First-principles data

LaZrNi2Ge2 (P-3m1)
functional: vdW-DF2
mean atomic volume: 20.0 Å3/atom

Mo2Al3 (I4/mmm), (001) in-plane biaxial strain of +2.4%
functional: OFR2
mean atomic volume: 15.5 Å3/atom

calcium iridate (P6322), external pressure of 4 GPa
functional: DFT (PBEsol)
mean atomic volume: 12.9 Å3/atom
experimental value: CaIrO3 (Cmcm) at ambient pressure: volume 11.34 Å³/atom (diffraction)

K2TaBr6 (Fm-3m), ε_[110] = -1.2%, uniaxial
functional: MACE-MPA-0 (machine-learned potential)
mean atomic volume: 34.2 Å3/atom